We ran optB88-vdW on a sheet of MoO3-II [P21/m] (1 layer) and found that its computed band gap is 1.49 eV. Measurements on bulk MoO3 (orthorhombic layered, Pnma) find a band gap of 3.0 eV. When monoclinic H4SnN2F2 [C2/m] is calculated with r2SCAN meta-GGA, the computed band gap is 3.81 eV. We ran HSEsol on monoclinic GeSiN2O [P2_1] and found that its computed band gap is 5.34 eV. When InSb is calculated with HSE06 hybrid DFT, the computed band gap is 0.00 eV. In experiments on it, the band gap is 0.18 eV (sphalerite, at Γ). When hexagonal LiBiBa6N2 [P-6m2] is calculated with HSE06 hybrid DFT, the computed band gap is 0.00 eV. When tetragonal ordered SrZr0.5Ti0.5O3 [I4/m] is calculated with DFT (PBE), the computed band gap is 2.70 eV. When a nanosheet of Si2Ge2H (Cl-terminated in place of the outermost H) is calculated with HSE06@PBE, the computed band gap is 0.91 eV. We ran r2SCAN meta-GGA on the (0 1 0) face of orthorhombic BAlN2 [Pmn2_1] (10.1 Å thick film) (remark: doubtful: the gap is so narrow that the bands may be crossed or inverted) and found that its computed band gap is 0.10 eV.